| Crystal | Space group | Functional | Atomic volume [Å3/atom] | measured |
|---|---|---|---|---|
| Ba2YBiO6 | R-3, #148 | r²SCAN | 15.9 | Ba2YBiO6 (Fm-3m): volume 15.73 Å³/atom (diffraction) |